tetragonal LiBaSeH (P4/nmm); DFT-PBEsol; formation energy: -1.11 eV per atom
H3SBr (R3m); r2SCAN+D3(BJ) (remark: doubtful: it relaxed to a cell whose proportions differ from the given one's by over 8%); V/N: 15.0 A^3/atom
LiCu2AsS4 (I-42m); r2SCAN+SOC (remark: doubtful); electron effective mass: 0.89 m0
monoclinic Hf2MoVN2 (Pm); PBEsol+DMFT; largest screened d-shell local moment in the paramagnetic phase: 0.307 Bohr magnetons; maximum short-time (τ = 0) d-shell moment: 1.836 Bohr magnetons; quasiparticle mass enhancement 1/Z: 1.225
HfGeO4 (Pmmm); DFT-PBEsol; bulk modulus K: 215 GPa [observed: HfGeO4 (I41/a): bulk modulus = 242 GPa (high-pressure angle-dispersive powder X-ray diffraction)]
Ta2VMnCo2 (C2/m); MACE-MPA-0 (machine-learned potential); V/N: 13.3 A^3/atom
cubic MgInGa4S8 (F-43m), under uniaxial strain of -2% in the [111] direction; DFT-r2SCAN; V/N: 19.9 A^3/atom
tetragonal WPtNi (I4mm); WC; density of states N(E) averaged over approximately EF ± 0.2 eV: 0.893 states/eV per atom; average band velocity magnitude at EF: 3.653 10⁵ m/s
MoZrTa2Si2 (Fmm2); PET-MAD-S 1.6 (machine-learned potential); bulk modulus K: 159 GPa
cubic ZrNH (F-43m); MN15; V/N: 10.2 A^3/atom
tetragonal CaRhGa3 (I4mm); DFT-HSE06; density of states N(E) averaged over approximately EF ± 0.2 eV: 0.442 states/eV per atom
Rb2AuInBr4 (P2/m); MACE-MPA-0 (machine-learned potential); V/N: 42.1 A^3/atom
monoclinic Al4N3P (Pm), -1.5% biaxial strain parallel to (001); TPSS; V/N: 12.4 A^3/atom
cubic Li3VSe4 (P-43m); DFT-PBEsol; static dielectric constant κ: 4.6
trigonal Ga4N3P (P3m1); DFT (LDA); density of states N(E) averaged over approximately EF ± 0.2 eV: 0.057 states/eV per atom
monoclinic Sn5GeSi3C3 (Cm), +2% biaxial strain parallel to (010); DFT-PBEsol; density of states N(E) averaged over approximately EF ± 0.4 eV: 0.153 states/eV per atom; elastic strain energy: 9.028 meV/atom; mean in-plane normal stress in the tension-positive convention: 3.419 GPa